DFT results

TiCrSb2 (P-3m1, no. 164), (10-10) surface plane, 14.0 Å thin film
functional: r2SCAN meta-GGA
remark: doubtful
work function: 4.90 eV

SnSi2Ge3 (P3m1, no. 156), neutral missing Ge atom (next to 4 Si), supercell size: 24 atoms
functional: DFT (PBEsol)
density of states within about 0.4 eV of the Fermi level: 0.232 states/eV per atom

ordered Au2PbP1.5Sb0.5 (Cm, no. 8)
functional: PET-MAD-S 1.6 (machine-learned potential)
volume: 23.5 Å³ per atom

Li2AgGe (Fm-3m, no. 225), (110) surface plane, 6.6 Å thin film
functional: DFT-LDA
density of states within about 0.2 eV of the Fermi level: 0.383 states/eV per atom

YInSc2N4 (Pmm2)
functional: B3PW91
calculated band gap: 2.16 eV

Mo3Al8 (C2/m, no. 12)
functional: r2SCAN meta-GGA
density of states within about 0.4 eV of the Fermi level: 0.164 states/eV per atom

SnSi6C7 (R3m), N substituting for C (site 2 of 7), 14.3% N
functional: PBE+D3
calculated gap between filled and empty levels: 0.000 eV

MgPb (P4/mmm, no. 123)
functional: DFT (PBE)
lattice constant a: 3.695 Å
lattice constant c: 3.872 Å
density: 7.272 g/cm³
mean distance to the nearest neighbour: 3.252 Å
shortest distance between two atoms: 3.252 Å

ordered GaSe0.5S0.5 (Pmn2_1, no. 31), (100) surface plane, 7.5 Å thin film
functional: DFT-LDA
electron affinity: 4.57 eV

Rh2Bi (Fm-3m), Pb substituting for Bi, 1 in 8
functional: LDA (VWN)
density of states within about 0.4 eV of the Fermi level: 0.591 states/eV per atom

HfTiGe2Si2 (F222), (110) surface, 4.4 Å film
functional: r2SCAN+SOC
density of states within about 0.2 eV of the Fermi level: 0.497 states/eV per atom

YSiGeTaO8 (I-4m2)
functional: MACE-MPA-0 (machine-learned potential)
volume: 11.9 Å³ per atom

Zr3Si2, (100)-oriented film, about 11 Å thick, with carbon in place of the outermost silicon
functional: DFT-LDA
work function: 2.77 eV

BaSrNb2O6 (Fm-3m)
functional: SevenNet-l3i5 (machine-learned potential)
formation energy: -2.76 eV per atom

Bi5Sb3 (R3m), Sn substituting for Bi (next to 3 Sb), 10% Sn
functional: r2SCAN meta-GGA
lattice constant a: 8.898 Å
lattice constant c: 11.99 Å
mean distance from the doped site to its 3 nearest neighbours: 2.954 Å
change in volume per atom: -2.019 %

Mn2IrPt (C2/m, no. 12)
functional: DFT-LDA
remark: not the ground state
density of states within about 0.4 eV of the Fermi level: 1.238 states/eV per atom
spin polarisation near the Fermi level: 14.32 %
largest spin moment on one atom: 1.283 μB

MgZnSe2 (P3m1)
functional: vdW-DF
calculated widest gap near the Fermi level: 1.884 eV
calculated gap between filled and empty levels: 1.884 eV

Ru2PAs (Pmc21), (010) surface, 13.0 Å film
functional: DFT (PBEsol)
density of states within about 0.2 eV of the Fermi level: 0.522 states/eV per atom

Ti3Pb (P6_3/mmc, no. 194), (0001) surface plane, 9.5 Å thin film
functional: DFT (PBEsol)
surface energy: 1.57 J/m²

NaTaO3 (R3c, no. 161)
functional: MACE-MPA-0 (machine-learned potential)
volume: 12.3 Å³ per atom
measured: NaTaO3 (Pnma): volume 11.74 Å³/atom (diffraction)

Ga6Te3Se2S, free-standing 2D crystal
functional: PET-OMat-S (machine-learned potential)
remark: doubtful: the cell and its end members may not have kept one structure
energy of mixing from Ga2TeSe and Ga2TeS as such sheets: -1.426 meV/atom

CdO (F-43m, no. 216)
functional: DFT (PBE)
volume: 16.9 Å³ per atom
measured: CdO (Fm-3m): volume 12.95 Å³/atom (diffraction)

ordered BiSbSe1.5Te1.5 (C2/m, no. 12), free-standing 2D crystal, 1-layer
functional: r2SCAN+D4
electron affinity: 4.54 eV

ordered Si1.5Ge0.5C (I-4m2, no. 119)
functional: PET-OMAD-S (machine-learned potential)
lowest optical phonon at the zone centre (negative if imaginary): 144.1 cm⁻¹